Computed values

CdZn$_{2}$TeSe$_{2}$ (space group No. 9)
functional: HSE06
calculated band gap E$_{g}$: 2.03 eV

CuSe$_{2}$O$_{5}$ (copper diselenite) (space group No. 15)
functional: r2SCAN+U+rVV10
largest local moment: 0.69 μ_B
magnetization: 0.00 T
magnetic energy difference ΔE = E$_{other}$ − E$_{FM}$ (lowest-energy other order): -17 meV per magnetic atom
measured: ordered moment = 0.52 μB (for Cu, at 6 K, by neutron diffraction, on a single crystal)